Ca₂In [#139]
functional: DFT-HSE06
remark: doubtful: it includes the strain energy of another functional's geometry
energy difference ΔE with respect to the P6̄2m phase: 55.36 meV/atom

PdGeS [#29], -0.75% biaxial strain in the (010) plane
functional: HSE06+BSE
median photon energy of the optical transitions: 2.532 eV

Cr2Ir [Fd-3m], +0.5% biaxial strain in the (001) plane
functional: PET-OMAD-S (machine-learned potential)
E_strained − E_unstrained: 0.755 meV/atom
average in-plane stress (σ_xx + σ_yy)/2 (tensile > 0): 2.061 GPa

Sr₂SnBr₈ [#12]
functional: DFT-HSE06
calculated minimum vertical band gap: 2.017 eV
harmonic average of the effective mass of holes over crystal directions: 0.930 m0
median photon energy of the optical transitions: 8.267 eV

WCo₅ [#65], +2.4% biaxial strain in the (001) plane
functional: DFT-PBEsol
net magnetic moment μ: 0.72 Bohr magnetons per atom

W2MoSe6 [P-6m2], at 0.5 GPa
functional: optB88-vdW
remark: doubtful
electron band mass: 0.83 m0

BaPt₂As [#122]
functional: DFT-HSE06
remark: doubtful
ΔE_f: -0.95 eV atom⁻¹

Ca₂MnSbO₆ [#12], +3.6% shear strain between [001] and [010]
functional: r2SCANh
remark: not the ground state
calculated VBM–CBM gap: 2.02 eV

AlGa3S4Br4 [Cm]
functional: DFT-r2SCAN
remark: doubtful: it includes the strain energy of another functional's geometry
ΔE_f: -1.06 eV atom⁻¹

In3Ga2As5 [C2]
functional: SevenNet-l3i5 (machine-learned potential)
wavenumber of the lowest-lying optical phonon at the Brillouin zone centre (negative if imaginary): 65.02 1/cm

FeAlSn [#107]
functional: RPA@PBEsol
remark: doubtful: it includes the strain energy of another functional's geometry
ΔE_f: 0.03 eV atom⁻¹

Rb₂Li₂ZrS₄ [#21], C222 order with 50% unlike pairs
functional: mBEEF
remark: doubtful: it includes the strain energy of another functional's geometry
total energy minus that of the C222 configuration in which 100% of pairs are unlike: -0.736 meV/atom

GaMnRh₂ [#123]
functional: SCAN
calculated VBM–CBM gap: 0.00 eV

Zn₇S₂Se₂Te₃ [#160]
functional: PET-OMat-S+D3(BJ) (machine-learned potential)
bulk modulus B_0: 57 GPa

Ba4MnCuSi6 [Fmm2]
functional: SevenNet-0 (machine-learned potential)
remark: not the ground state
V/N: 25.8 Å^3/atom

Sr2RuZnO6 [I4/m]
functional: WC
calculated VBM–CBM gap: 0.00 eV

RuRhCo4 [C2/m]
functional: DFT-HSE06
remark: doubtful: the cells may be in different spin or electronic states, so their differences needn't come from the stated change
net magnetic moment μ: 1.80 Bohr magnetons per atom

AgC₄N₃ [#46], +1.6% biaxial strain in the (010) plane, other dimensions held
functional: LC-ωPBE
calculated minimum vertical band gap: 10.18 eV

ordered PbI₁.₅Br₀.₅ [#164]
functional: DFT-PBEsol
remark: doubtful: two programs disagree under PBEsol
electron band mass: 0.47 m0

BiAs2InSe2Te4 [Pm], +3% biaxial strain in the (001) plane, other dimensions held
functional: r2SCAN+rVV10
E_strained − E_unstrained: 13.87 meV/atom
average in-plane stress (σ_xx + σ_yy)/2 (tensile > 0): 2.361 GPa

BaCaRuAlO₆ [#216]
functional: DFT-HSE06
remark: not the ground state
lattice parameter a: 7.722 Å
mass density: 5.791 g/cm3
average nearest-neighbor distance: 2.085 Å

YIrP [#187]
functional: LAK
V/N: 19.2 Å^3/atom

Zn₂InAs₂ [#139]
functional: DFT (LDA)
DOS near E_F (about ±0.2 eV): 0.332 states/eV per atom

GaBN2 [Aem2], at 1 GPa
functional: rev-vdW-DF2
calculated VBM–CBM gap: 2.57 eV

D022 TaPd3 [I4/mmm], at 20 GPa
functional: EAM (force field)
V/N: 14.5 Å^3/atom
experiment: TaPd3 (I4/mmm) at ambient pressure: volume 15.01 Å³/atom (diffraction)

Rh₃IrAl₄ [#123]
functional: MS1
V/N: 13.2 Å^3/atom

FeV₂S₆ [#12]
functional: MS0
remark: doubtful
DOS near E_F (about ±0.2 eV): 0.278 states/eV per atom

Ti₃Si₄C₇ [#160], +2.4% biaxial strain in the (0001) plane, other dimensions held
functional: HLE16
harmonic average of the effective mass of holes over crystal directions: 2.912 m0

CaAuAs [#129]
functional: RPA@r2SCAN
energy difference ΔE with respect to the P6̄m2 phase: 101.5 meV/atom

GdNiGa4Ge2 [R-3m]
functional: DFT-r2SCAN
net magnetic moment μ: 0.87 Bohr magnetons per atom

K3Zn2F7 [I4/mmm]
functional: PET-MAD-S 1.6 (machine-learned potential)
ΔE_f: -2.89 eV atom⁻¹

MgB4 [Pnma], +1.2% biaxial strain in the (100) plane
functional: M06-HF
calculated minimum vertical band gap: 4.556 eV